Calculated properties

crystal & symmetry & system & method & remark & result & lab value \\
\hline
SiGeC$_{2}$ & P$\bar{6}$m2 & -1.5% biaxial strain in the (10-10) plane & rev-vdW-DF2 & - & lowest Γ-point phonon frequency excluding acoustic modes (imaginary reported as negative) 44.20 1/cm & - \\
rocksalt aluminum nitride & - & -2% biaxial strain in the (111) plane & PBEsol & without LO-TO splitting & highest-frequency Γ mode without LO–TO splitting 512 1/cm & AlN (F-43m): highest zone-centre phonon 646 cm⁻¹ (film, infrared spectroscopic ellipsometry) \\
HfTaC2 & P4/mmm & - & PBE & - & density of electronic states g(E) within roughly 0.2 eV on either side of the Fermi level 0.270 states/eV per atom; avg. Fermi velocity v$_{F}$ 7.939 10⁵ m/s; polycrystalline shear modulus in the Voigt-Reuss-Hill approximation 203.4 GPa; E$_{Hill}$ 490.9 GPa; elastic tensor component C$_{11}$ 535.2 GPa; elastic tensor component C$_{12}$ 176.1 GPa & HfTaC2 (alloy, Fm-3m): Young's modulus 523.8 GPa \\
SnBe$_{2}$SiN$_{4}$ & Aem2 & - & HSE06@PBE & - & computed VBM–CBM gap 4.03 eV & - \\
GaP (gallium(III) phosphide) & - & -2% biaxial strain in the (110) plane & PBEsol & - & hole eff. mass (directional harmonic avg.) 0.219 m_e; E$_{strain}$ 9.909 meV atom⁻¹; direction-averaged in-plane stress σ$_{ip}$ (positive for tension) -3.877 GPa & unstrained GaP (F-43m): hole mass 0.67 m_e (300 K) \\
Al$_{2}$GaInO$_{6}$ & R3 & +2.4% uniaxial strain along [0001], other dimensions held & PBEsol & - & computed lowest direct bandgap 2.929 eV & - \\
RuCoSi4 & P4/mmm & - & SevenNet-l3i5 (machine-learned potential) & doubtful: it relaxed to a cell whose proportions differ from the given one's by over 8% & E$_{f}$ -0.44 eV atom⁻¹ & - \\
CsAsF$_{6}$ (cesium hexafluoroarsenate) & R$\bar{3}$ & - & r²SCAN & - & computed lowest direct bandgap 6.803 eV & - \\
ZrTiN$_{2}$ & P4/mmm & - & PET-OMAD-S (machine-learned potential) & without LO-TO splitting & highest-frequency Γ mode without LO–TO splitting 578 1/cm & - \\
Mo$_{3}$WS$_{8}$ & P$\bar{6}$m2 & - & GFN1-xTB (tight binding) & doubtful: it relaxed to a cell whose proportions differ from the given one's by over 8% & hole eff. mass (directional harmonic avg.) 0.862 m_e; polycrystalline shear modulus in the Voigt-Reuss-Hill approximation 27.15 GPa; E$_{Hill}$ 70.10 GPa; elastic tensor component C$_{11}$ 163.1 GPa; elastic tensor component C$_{12}$ 41.52 GPa & - \\
Ni$_{2}$CoB$_{3}$ & C2/m & - & LDA & - & density of electronic states g(E) within roughly 0.4 eV on either side of the Fermi level 0.372 states/eV per atom & - \\
Cd$_{6}$S$_{3}$Se$_{2}$Te & Cm & - & PBE & doubtful: it includes the strain energy of another functional's geometry & E$_{f}$ -0.63 eV atom⁻¹ & - \\
Mg$_{6}$S$_{5}$Se & P3m1 & -1% biaxial strain in the (10-10) plane & PBEsol & - & length of lattice vector c 19.45 Å; D$_{calc}$ 2.328 g/cm3; average nearest-neighbor distance ⟨d$_{NN}$⟩ 2.445 Å; shortest Se nearest-neighbour distance 2.515 Å; d$_{max}$ from Se to its first coordination shell 2.562 Å; strain along the (10$\bar{1}$0) plane normal 1.090 % & - \\
alpha-germanium monotelluride & - & +1.5% biaxial strain in the (0001) plane & PET-OMAD-S (machine-learned potential) & - & volume 26.4 Å^3/atom & unstrained GeTe (Fm-3m): volume 27.27 Å³/atom (diffraction) \\
zinc-blende CuCl & F-43m & +2% uniaxial strain along [001] & PBE+D4 & - & volume 19.4 Å^3/atom & unstrained CuCl (F-43m): volume 19.90 Å³/atom (diffraction) \\
Fe6CoPd & Amm2 & on the lattice of Fe6CoNi & SCAN & - & density of electronic states g(E) within roughly 0.2 eV on either side of the Fermi level 0.409 states/eV per atom; spin polarization ratio near the Fermi energy -36.53 %; maximum atom-resolved spin moment 2.865 μB & - \\